Calculated properties

Crystal  Space group  measured  Theory  Volume [Å³/atom]
CaSnSe2  P4/mmm  -  DFT (r2SCAN)  27
orthorhombic LiSbO3  Pnna  volume 10.78 Å³/atom (diffraction)  DFT (r2SCAN)  11
monoclinic Tl7AgS8O24F8  Cm  -  hybrid DFT (HSE06)  17
tetragonal BaCr2As2  I4/mmm  -  DFT (r2SCAN)  23
orthorhombic YW15Rh48  Fmm2  -  DFT (r2SCAN)  14
BiAsSe3  R3m  -  r²SCAN+rVV10  26
orthorhombic BaCuScS3  Cmcm  -  r²SCAN+rVV10  21
LuMn2Ge2  I4/mmm  -  DFT (r2SCAN)  17
cubic Zr4Zn2S  Fd-3m  -  DFT (r2SCAN)  20
orthorhombic Na3AlP2  Ibam  volume 22.63 Å³/atom (diffraction)  r²SCAN+rVV10  22
orthorhombic Ca(N3)2  Fddd  -  DFT (r2SCAN)  13
triclinic Ag4Hg3Sn2Se9  P1  -  HSE06+D3  26
orthorhombic BaMg5Ag2  Immm  -  DFT (r2SCAN)  26
orthorhombic Lu3CoC4  Immm  -  DFT (r2SCAN)  13
triclinic Pb16Zr15WO48  P1  -  DFT (r2SCAN)  14
V4InGaC2  P-6m2  -  DFT (r2SCAN)  13
orthorhombic Sc2W3O12  -  volume 18.19 Å³/atom (150 K, diffraction)  hybrid DFT (HSE06)  19
orthorhombic Zr2ZnAs  Amm2  -  DFT (r2SCAN)  19
triclinic RbSbF5  P1  -  r²SCAN+rVV10  17
monoclinic SiBr2Cl2  P21/c  -  r²SCAN+rVV10  31
Ruddlesden–Popper SrNd2Al2O7  -  -  DFT (r2SCAN)  12
tetragonal TbPt2Be2  I4/mmm  -  DFT (r2SCAN)  16
double perovskite Ba2YbTaO6  -  volume 14.77 Å³/atom (diffraction)  r²SCAN+rVV10  15
BaSnF6  R-3  -  r²SCAN+rVV10  14